1. Ti5Nb (space group P6/mmm, no. 191): PET-OMat-S (machine-learned potential) cell volume per atom 17.4 Å3/atom
2. CoB (space group P63/mmc, no. 194): DFT-PBEsol cell volume per atom 7.9 Å3/atom; vs observed: CoB (Pnma): volume = 7.86 Å³/atom (diffraction)
3. BeCN2 (space group I-4m2, no. 119), -1% uniaxial strain along [001]: PET-OMat-S (machine-learned potential) cell volume per atom 9.6 Å3/atom
4. In4AlBi5 (space group I-4): DFT-PBEsol cell volume per atom 36.6 Å3/atom
5. HgZn3SeTe3 (space group P3m1, no. 156): PBEsol+D3(BJ) cell volume per atom 27.0 Å3/atom
6. Al4NAs2P (space group P3m1, no. 156): DFT (LDA) cell volume per atom 18.4 Å3/atom
7. AlBP2 (space group P3m1, no. 156), at 1.5 GPa: rSCAN cell volume per atom 15.7 Å3/atom
8. Sc2SbSe (space group R-3m, no. 166): mBEEF cell volume per atom 22.9 Å3/atom
9. AlPtNiZn (space group I-4m2): DFT-r2SCAN cell volume per atom 13.0 Å3/atom
10. NbVRuC (space group P-6m2, no. 187): SCAN+rVV10 cell volume per atom 12.4 Å3/atom
11. InAl3Sb2As2 (space group Cm, no. 8), -0.8% biaxial strain in the (010) plane: DFT-r2SCAN cell volume per atom 27.1 Å3/atom
12. α-cristobalite SiO2 (space group P41212), +1% biaxial strain in the (100) plane: DFT-PBEsol cell volume per atom 15.2 Å3/atom; vs observed: unstrained SiO2 (P41212): volume = 14.36 Å³/atom (301 K, diffraction)
13. ZnIn2S2TeSe (space group P1, no. 1): MACE-MPA-0 (machine-learned potential) cell volume per atom 28.6 Å3/atom
14. MgIr2ZnGa2 (space group P-3m1, no. 164): DFT-r2SCAN cell volume per atom 14.4 Å3/atom
15. YSc4AlN6 (space group P-3m1, no. 164): r2SCAN-L cell volume per atom 11.4 Å3/atom
16. Rb2PdH6 (space group Fm-3m, no. 225), +1.6% uniaxial strain along [110]: DFT-r2SCAN cell volume per atom 17.3 Å3/atom